DFT results

| Compound | Symmetry | System | measured | Method | Remark | Result |
|---|---|---|---|---|---|---|
| ScSb | P63/mmc | - | ScSb (Fm-3m): volume 25.05 Å³/atom (diffraction) | r²SCAN | - | volume 25.8 Å³/atom |
| Cu₃Ag₃Al₂ | P2₁/m | 2 + 2 superlattice | - | GGA-PBEsol | - | formation energy -0.09 eV/atom |
| CoNiPt2 | Pmmm | 3 + 3 superlattice | - | GGA-PBEsol | - | formation energy -0.09 eV/atom |
| ordered MgSi₀.₅Ge₀.₅O₃ | Amm2 | 2 + 2 superlattice | - | rigid-ion Morse (force field) | - | bulk modulus 204 GPa |
| SiS2 | - | sheet | - | HSE12s | - | ionization potential 7.09 eV |
| Mo₂NiPt | P2/m | 2 + 2 superlattice | - | HSE | - | calculated band gap 0.00 eV |
| In4HgSeS2 | P2/m | - | - | GGA-PBEsol | - | formation energy -0.34 eV/atom |
| ordered NdCd₀.₅Hg₀.₅ | P4/mmm | 1 + 1 superlattice | - | r2SCAN+SOC | doubtful: differences from other cells or methods may come from unequal k-meshes, smearings or other settings | density of states within about 0.4 eV of the Fermi level 2.032 states/eV per atom; largest spin moment on one atom 3.136 μB; largest orbital moment on one atom, in size 1.110 μB |
| RuN2 | Pnnm | - | - | RPA@r2SCAN | - | formation energy 0.46 eV/atom |
| Nb₃Ru | Cmcm | - | - | GGA-PBEsol | - | volume 16.3 Å³/atom |
| A15 Ti₃Pd | - | - | - | r²SCAN | - | density of states within about 0.4 eV of the Fermi level 1.248 states/eV per atom |
| ordered AlSe₀.₅S₀.₅ | Cmmm | 1 + 1 superlattice | - | AM05 | doubtful: it includes the strain energy of another functional's geometry | formation energy -0.56 eV/atom |
| Lu₄Sb₂BiAs | R3̄m | 1 + 1 superlattice | - | r²SCAN | - | density 9.416 g/cm³; mean distance to the nearest neighbour 2.974 Å; lattice constant a 4.229 Å; lattice constant c 41.91 Å; mean distance from Bi to its 6 nearest neighbours 3.073 Å; mean distance from As to its 6 nearest neighbours 2.896 Å |
| ZrSnSe₄ | I4̄ | - | - | PET-OMat-S (machine-learned potential) | doubtful: it relaxed to a cell whose proportions differ from the given one's by over 8% | elastic constant C44 7.80 GPa; Poisson's ratio (Hill average) 0.243; longitudinal speed of sound in a polycrystal 1.908 km/s; transverse speed of sound in a polycrystal 1.111 km/s; elastic Debye temperature 112.4 K |
| CdSSe₂ | C2/m | - | - | SevenNet-0 (machine-learned potential) | - | bulk modulus 55 GPa |
| YScC3N6 | Cm | 1 + 1 superlattice | - | mBEEF | - | median energy of the optical transitions 6.956 eV |
| TiRu₂ | Cmmm | - | - | GGA-PBEsol | - | bulk modulus 245 GPa |
| FrCsPtH₂ | P4/nmm | 4 + 4 superlattice | - | r²SCAN | doubtful | hole mass (harmonic mean over directions) 2.618 m_e |
| Ta₄W₂TiAl | P4/mmm | 1 + 1 superlattice | - | GGA-PBEsol | - | bulk modulus 199 GPa |
| VCrN | P-31m | 2 + 2 superlattice | - | r2SCAN+rVV10 | - | calculated band gap 0.00 eV |
| C15 NbCo₂ | Fd3̄m | - | volume 12.95 Å³/atom (diffraction) | DFT-LDA | - | volume 11.9 Å³/atom |
| TaTiSi₄ | F222 | 1 + 1 superlattice | - | DFT-LDA | - | density of states within about 0.4 eV of the Fermi level 0.286 states/eV per atom |
| MnAl₂Ga | P6₃/mmc | - | - | PET-OMat-S (machine-learned potential) | - | shear modulus (Hill average) 41.78 GPa; Young's modulus (Hill average) 110.2 GPa; elastic constant C11 162.0 GPa; elastic constant C12 117.0 GPa; elastic constant C13 37.29 GPa; elastic constant C33 209.0 GPa |
| VPd₂Pt₂ | P4/m | 1 + 1 superlattice | - | optB86b-vdW | - | density of states within about 0.4 eV of the Fermi level 1.134 states/eV per atom |